Calculated properties

Hg2CdMgSe4 (P-1, No. 2), -1.2% biaxial strain in the (010) plane by HSE06 hybrid DFT → theoretical band-gap energy 2.02 eV
SrMg2V2O8 (R3m) by PBE0 → theoretical band-gap energy 5.21 eV
Ni8B3C (P422), +2.4% biaxial strain in the (110) plane, other dimensions held by MS-B86bl → theoretical band-gap energy 0.00 eV
AlPt (R-3m, No. 166), on the lattice of PtCu by DFT (PBEsol) → theoretical band-gap energy 0.00 eV; vs measured: unstrained AlPt (cubic chiral B20 (FeSi type), P213): band gap 0 eV (metallic, no gap)
PtVMoS6 (Cm), at 1 GPa by r²SCAN+rVV10 → theoretical band-gap energy 0.00 eV
M-gadolinium niobate, +1% biaxial strain in the (001) plane by HSE06 hybrid DFT (remark: doubtful: the k-points may have missed a band edge, or a crossing of bands) → theoretical band-gap energy 5.21 eV; vs measured: unstrained GdNbO4 (monoclinic fergusonite, C2/c): band gap 4.93 eV (powder, UV-vis diffuse reflectance)
Co3CuAl3 (R3m) by HSEsol → theoretical band-gap energy 0.00 eV
LaBaNaBr6 (P3, No. 143), -0.5% biaxial strain in the (0001) plane by M08-HX → theoretical band-gap energy 7.25 eV
GaNF (C2/m, No. 12) by rVV10 → theoretical band-gap energy 2.83 eV
vanadyl dichloride (VOCl2) (C2/m, No. 12) by HSE06 hybrid DFT → theoretical band-gap energy 1.68 eV
Pt2YB2 (Fddd, No. 70) by HISS+SOC → theoretical band-gap energy 0.00 eV
B2Al2P3Sb (Cm) by DFT (PBEsol) → theoretical band-gap energy 0.34 eV
HgMg2ZnTe4 (Pmm2) by HSE06 hybrid DFT → theoretical band-gap energy 1.80 eV
Sn2Y2Ba2O (I4/mmm, No. 139) by LAK → theoretical band-gap energy 0.00 eV
MnC2N2S2 (C2/m), spins up-up-down by HSE06+D3(BJ) → theoretical band-gap energy 3.57 eV; vs measured: MnC2N2S2 (C2/m): band gap 4.2 eV (powder, diffuse reflectance)
CuAu-ordered copper indium sulfide (P-4m2, No. 115), +0.8% biaxial strain in the (001) plane by GW (G₀W₀@HSE06) → theoretical band-gap energy 0.98 eV; vs measured: unstrained CuInS2 (tetragonal, I-42d): band gap 1.5 eV (direct)